GaAl3N4 in C2/m; SevenNet-l3i5 (machine-learned potential); cell volume per atom 8.7 Å³/atom
VFeIrNi in Pmmm, -1% biaxial strain in the (001) plane; MACE-MPA-0 (machine-learned potential); cell volume per atom 12.3 Å³/atom
Nb4Co3Ni3Cu2 intermetallic in Pm, -0.8% equibiaxial strain in (001); GGA-PBEsol; cell volume per atom 12.5 Å³/atom
NiSiP2 in P-4m2, C222 order; GGA-PBEsol; cell volume per atom 16.5 Å³/atom
C12H8AgN5O3 in C2, pressure: 3 GPa; CHGNet 0.3.0+D3(BJ) (machine-learned potential); cell volume per atom 9.1 Å³/atom [experiment: C12H8AgN5O3 (C2) at ambient pressure: volume = 11.46 Å³/atom (293 K, diffraction)]
CuAgGeS3 in Cm, -0.75% equibiaxial strain in (001); SevenNet-l3i5 (machine-learned potential); cell volume per atom 20.6 Å³/atom
Co6Al2BC in R-3m; GGA-PBEsol; cell volume per atom 10.1 Å³/atom
Co3Ga2Al intermetallic in I4/mmm; PET-OMat-S (machine-learned potential); cell volume per atom 11.8 Å³/atom